DFT results

[BLYP] In3Al2NSb4 (space group R3m) (remark: doubtful: it includes the strain energy of another functional's geometry): E_form = 0.07 eV atom⁻¹
[PET-OMat-S (machine-learned potential)] SSeSn₃Te (space group I4mm): E_form = -0.35 eV atom⁻¹
[rev-vdW-DF2] HfNbCN (space group P4/mmm) (remark: doubtful: it includes the strain energy of another functional's geometry): E_form = -1.31 eV atom⁻¹
[r2SCAN] Pb3WS6 (space group Fm-3m): E_form = -0.19 eV atom⁻¹
[PBE] lanthanum silver oxysulfide (space group P3m1): E_form = -1.74 eV atom⁻¹
[PBEsol] PtSbSe₃ (space group C2/m) (remark: doubtful: it includes the strain energy of another functional's geometry): E_form = -0.22 eV atom⁻¹
[RPBE] FeMn₃P₄ (space group Pm) (remark: doubtful: it includes the strain energy of another functional's geometry): E_form = -0.56 eV atom⁻¹
[LDA+SOC] NaSb (space group P4/mmm) (remark: doubtful: it includes the strain energy of another functional's geometry): E_form = -0.33 eV atom⁻¹; vs expt.: NaSb (P21/c): formation enthalpy = -0.3252 eV/atom (298.15 K, National Bureau of Standards selected value)
[optB88-vdW] BiCaScSe₂Te₂ (space group P2/m): E_form = -1.16 eV atom⁻¹
[MACE-MPA-0 (machine-learned potential)] manganese thiochromite (space group C2/m): E_form = -0.67 eV atom⁻¹
[PET-OMat-S (machine-learned potential)] Mn2Co2N (space group P4/mmm): E_form = -0.11 eV atom⁻¹
[PBE+U] AsGd₂NiP (space group P6₃/mmc): E_form = -1.25 eV atom⁻¹
[TPSS] MoSiTi (space group P3m1): E_form = -0.06 eV atom⁻¹
[r2SCAN] LiMnF3 (space group P213) (remark: not the ground state; doubtful: it includes the strain energy of another functional's geometry): E_form = -3.00 eV atom⁻¹
[LDA] BaMoS₄ (space group I4₁/a) (remark: doubtful: it includes the strain energy of another functional's geometry): E_form = -1.08 eV atom⁻¹
[PET-OMAD-S (machine-learned potential)] ordered In₀.₇₅Ga₀.₂₅P (space group P-43m): E_form = -0.24 eV atom⁻¹
[TPSS] As₈Hf₃Si₃ (space group Imm2) (remark: doubtful: it includes the strain energy of another functional's geometry): E_form = -0.19 eV atom⁻¹
[revPBE] ScGe2SbTe5 (space group P3m1) (remark: doubtful: it includes the strain energy of another functional's geometry): E_form = -0.39 eV atom⁻¹
[SevenNet-l3i5+D3(BJ) (machine-learned potential)] SnPtS4 (space group P2/m): E_form = -0.49 eV atom⁻¹
[rVV10] Se₈Sn₃W (space group P-3m1): E_form = -0.22 eV atom⁻¹
[LDA] MoSeTe (space group P3m1) (remark: doubtful: it includes the strain energy of another functional's geometry): E_form = -0.45 eV atom⁻¹
[PBEsol] CaO₄PbV (space group I4mm): E_form = -2.29 eV atom⁻¹
[PBEsol] LaNbO₃ (space group Pm-3m): E_form = -2.85 eV atom⁻¹
[r2SCAN] FeNbO₆Pb₂ (space group P4/mmm) (remark: doubtful: it includes the strain energy of another functional's geometry): E_form = -1.92 eV atom⁻¹
[vdW-DF-C09] GeN₈Si₄Sn (space group P1) (remark: doubtful: it includes the strain energy of another functional's geometry): E_form = -0.86 eV atom⁻¹
[PW91] AsGaInSb (space group P222₁) (remark: doubtful: it includes the strain energy of another functional's geometry): E_form = -0.18 eV atom⁻¹
[WC] M'-YTaO4 (space group P2/c), started as P2/c (remark: doubtful: it includes the strain energy of another functional's geometry): E_form = -3.34 eV atom⁻¹; vs expt.: formation enthalpy = -2067 kJ/mol (M' monoclinic, powder, 298 K, oxide melt solution calorimetry with literature oxide enthalpies)
[PBEsol] AsBInSb (space group Pmm2): E_form = 0.30 eV atom⁻¹
[revTPSS] AsPSe₃Y₄ (space group P-6m2) (remark: doubtful: it includes the strain energy of another functional's geometry): E_form = -1.49 eV atom⁻¹
[PET-OMAD-S (machine-learned potential)] AlPbZr₄ (space group P-6m2): E_form = -0.32 eV atom⁻¹
[LAK] C₅Ta₆ (space group C2/m) (remark: doubtful: it includes the strain energy of another functional's geometry): E_form = -0.69 eV atom⁻¹
[PET-MAD-S 1.6+D3(BJ) (machine-learned potential)] S₄SnZr (space group P2/m): E_form = -1.21 eV atom⁻¹